Calculated properties

CsBrF₂ [#58], biaxial ε_∥ = +1%, (010) plane by r2SCAN+SOC → calculated lowest direct band-gap energy E_dir 3.936 eV
HgCd3STe3 [R3m] by HSE → calculated lowest direct band-gap energy E_dir 0.615 eV, harmonic average of the effective mass of holes over crystal directions 0.172 mₑ
KNa₂PO₄ [#121] by HSE → calculated lowest direct band-gap energy E_dir 6.384 eV
B₄P₃Sb [#38], uniaxial strain ∥ [100]: -0.75% by PBE0 → calculated lowest direct band-gap energy E_dir 1.899 eV
MgIn2GeN4 [I-42m], -1.5% biaxial strain in the (100) plane by RS-DDH → calculated lowest direct band-gap energy E_dir 2.113 eV
Ga₂AlNAs₂ [#44] by r2SCAN+D3(BJ)-ATM (remark: doubtful: the gap is so narrow that the bands may be crossed or inverted) → calculated lowest direct band-gap energy E_dir 0.052 eV
MgTe [#136], under 2 GPa pressure by B1WC → calculated lowest direct band-gap energy E_dir 3.468 eV [expt.: MgTe (zincblende, F-43m) at ambient pressure: band gap 3.4 eV (direct, low temperature)]
BiCa₄Te₂Br [#139], under 0.5 GPa pressure by HSE → calculated lowest direct band-gap energy E_dir 1.770 eV
In2Ga2PSb3 [Cm], at 3 GPa by GGA-PBEsol → calculated lowest direct band-gap energy E_dir 0.194 eV
K₃SbTe₃ [#160] by HISS → calculated lowest direct band-gap energy E_dir 1.824 eV
HfSiO₄ [#119] by HSE → calculated lowest direct band-gap energy E_dir 6.358 eV
Al₅P₂As₂Sb [#160], under 6 GPa pressure by vdW-DF3-opt2 (remark: doubtful: the gap is so narrow that the bands may be crossed or inverted) → calculated lowest direct band-gap energy E_dir 0.927 eV
Bi₂Te₂O₇ [#12], ε = +2% along [100], all other strain components zero by HSE → calculated lowest direct band-gap energy E_dir 4.195 eV
KIrSe2 [R3m] by GGA-PBEsol → calculated lowest direct band-gap energy E_dir 1.003 eV
SnMg₂GeSe₆ [#146] by HSE12s → calculated lowest direct band-gap energy E_dir 0.979 eV
PbRhTiLi [#216], under 10 GPa pressure by HSE → calculated lowest direct band-gap energy E_dir 2.122 eV
GaInAs₂ [#160] by HISS → calculated lowest direct band-gap energy E_dir 0.921 eV [expt.: Ga0.5In0.5As (alloy, F-43m): band gap 0.81 eV]
Mg5OSe4 [Immm] by r2SCAN+D4 → calculated lowest direct band-gap energy E_dir 2.103 eV
chalcopyrite ZnGeAs₂ by LDA (remark: doubtful: the gap is so narrow that the bands may be crossed or inverted) → calculated lowest direct band-gap energy E_dir 0.053 eV [expt.: band gap 1.15 eV]
Cd₂Pb₂S₃Se [#166], [11̄00]–[0001] shear strain: +2.4% by DSH+SOC → calculated lowest direct band-gap energy E_dir 1.069 eV
3R-GaCuO₂ by HSE → calculated lowest direct band-gap energy E_dir 3.796 eV [expt.: GaCuO2 (Pna21): band gap 1.47 eV (powder, diffuse reflectance absorption edge)]
BeCaSi₂N₄ [#82] by HSE → calculated lowest direct band-gap energy E_dir 4.649 eV
TiZr₂HfO₈ [#111], biaxial ε_∥ = +1%, (100) plane by HSE → calculated lowest direct band-gap energy E_dir 5.107 eV
PtTeBr2 [P21/m] by GW (G₀W₀@PBE) → calculated lowest direct band-gap energy E_dir 2.151 eV
RbNaTa2O6 [Fm-3m] by MGGAC → calculated lowest direct band-gap energy E_dir 2.775 eV
SrClBr [#166], biaxial ε_∥ = -0.5%, (112̄0) plane by HLE17 → calculated lowest direct band-gap energy E_dir 6.237 eV
VAsO₅ [#129], in the VPO₅ lattice by MN12-SX → calculated lowest direct band-gap energy E_dir 4.384 eV
PbSnGe₄S₂Te₄ [#8] by GLLB-SC → calculated lowest direct band-gap energy E_dir 1.093 eV
AlSbO₄ [#13], in the AlVO₄ lattice by r2SCAN+D3(BJ)-ATM → calculated lowest direct band-gap energy E_dir 4.119 eV
AlCd₂AgS₄ [#121] by HSE → calculated lowest direct band-gap energy E_dir 2.519 eV
PdRb₂AsP [#11] by r²SCAN → calculated lowest direct band-gap energy E_dir 1.215 eV
Al₄As₂PSb [#82] by MS1 → calculated lowest direct band-gap energy E_dir 1.586 eV